Calculated properties

## Ag<sub>2</sub>AlCu (I4/mmm, #139), using the CuAg<sub>2</sub>In cell parameters
GGA-PBEsol results
electronic density of states near the Fermi level (within about 0.2 eV): 0.328 states/eV per atom
mean Fermi speed: 10.58 10⁵ m/s

## CdF<sub>4</sub>In<sub>2</sub> (I4/mmm, #139)
LDA results
remark: doubtful
mean clamped-ion dielectric constant: 8.311
long-wavelength refractive index n<sub>∞</sub> averaged over polarisation directions: 2.883

## AgNb<sub>5</sub> (P4/mmm, #123)
HSE06 results
remark: without LO-TO splitting
maximum zone-center phonon frequency (no LO-TO splitting): 229 cm⁻¹

## Ba<sub>2</sub>CoCu<sub>2</sub>O<sub>2</sub>S<sub>2</sub> (I4/mmm, #139), 6 GPa
PET-OMat-S (machine-learned potential) results
remark: doubtful: it relaxed to a cell whose proportions differ from the given one's by over 8%; without LO-TO splitting
maximum zone-center phonon frequency (no LO-TO splitting): 477 cm⁻¹

## nickel monogermanide (NiGe) (P6<sub>3</sub>/mmc, #194)
PET-OMat-S (machine-learned potential) results
softest optical mode frequency at q = 0 (negative if unstable): 162.4 cm⁻¹

## InMnGaF6 (P312)
mTASK results
net magnetic moment μ: 0.56 μB/atom

## YScAl2N4 (P4mm)
HSE06 results
softest optical mode frequency at q = 0 (negative if unstable): -228.6 cm⁻¹

## As<sub>3</sub>Cd<sub>2</sub>NSn<sub>2</sub> (C2, #5)
r2SCANh results
mean atomic volume: 24.3 Å3/atom

## CuInSrZn<sub>2</sub> (Imm2, #44), using the SrAgZn<sub>2</sub>In cell parameters
OFR2 results
electronic density of states near the Fermi level (within about 0.2 eV): 0.563 states/eV per atom

## SnMgSe2 (P63mc), +1.6% uniaxial strain along [1-100]
r2SCAN+rVV10 results
mean atomic volume: 28.3 Å3/atom

## Cu<sub>3</sub>NaS<sub>4</sub>Ti (P-43m, #215)
GGA-PBEsol results
mean atomic volume: 19.2 Å3/atom

## AgInSn2 (P4/mmm), +4.5% shear strain between [100] and [001]
HISS results
remark: without LO-TO splitting
maximum zone-center phonon frequency (no LO-TO splitting): 107 cm⁻¹

## Mo<sub>8</sub>Pd (I4/mmm, #139), using the Nb<sub>8</sub>Pd cell parameters
r²SCAN results
mean NN distance: 2.766 Å
average Mo-site bond length (first coordination sphere): 2.948 Å

## HgV<sub>3</sub> (Pm-3n, #223)
SevenNet-0 (machine-learned potential) results
bulk modulus K: 165 GPa

## silver hexafluoroantimonate(V) (AgSbF<sub>6</sub>) (R-3, #148), 6 GPa
LDA results
mean atomic volume: 12.2 Å3/atom
measured: AgSbF6 (Ia-3) at ambient pressure: volume 14.93 Å³/atom (diffraction)

## Sb<sub>2</sub>SnTe<sub>4</sub> (R-3m, #166), -1% uniaxial strain parallel to [1-100]
r2SCAN+rVV10 results
E(ε) − E(0): 0.587 meV/atom
uniaxial stress (tension positive): -0.560 GPa

## ordered Ge<sub>0.75</sub>Sn<sub>0.25</sub>O<sub>2</sub> (Pmmm, #47)
GGA-PBEsol results
remark: without LO-TO splitting
maximum zone-center phonon frequency (no LO-TO splitting): 836 cm⁻¹

## cubic mercuric telluride (F-43m, #216)
GGA-PBEsol results
mean atomic volume: 34.5 Å3/atom
measured: volume 33.85 Å³/atom (diffraction)

## AgAlS<sub>4</sub>Si (I-4, #82)
DD-RSH-CAM results
calculated VBM–CBM gap: 4.35 eV

## Pt<sub>3</sub>Sc<sub>2</sub>Ta (Immm, #71)
SevenNet-l3i5 (machine-learned potential) results
G<sub>H</sub>: 32.16 GPa
Young's modulus (Voigt–Reuss–Hill average): 90.58 GPa
polycrystalline Poisson's ratio ν (Hill average): 0.408
longitudinal sound velocity v<sub>l</sub> (polycrystalline): 4.035 km/s
shear sound speed (polycrystalline): 1.587 km/s
θ<sub>D</sub> from elastic constants: 202.2 K

## Mg2RhAl3 (P63/mmc)
GGA-PBEsol results
resistivity ρ at 300 K: 19.8 uOhm cm

## Ba<sub>2</sub>CuLiO<sub>4</sub> (P4/mmm, #123)
HSEsol results
remark: doubtful
effective mass of electrons: 1.23 m₀

## S (Cmme), at 4 GPa
HSE06+D3 results
maximum first-shell S–neighbour separation r<sub>max</sub>: 1.853 Å
(V − V<sub>0</sub>)/V<sub>0</sub>: -21.66 %

## Ru<sub>2</sub>V (Immm, #71), biaxially strained by -1.6% in the (100) plane
MACE-MPA-0 (machine-learned potential) results
softest optical mode frequency at q = 0 (negative if unstable): 76.30 cm⁻¹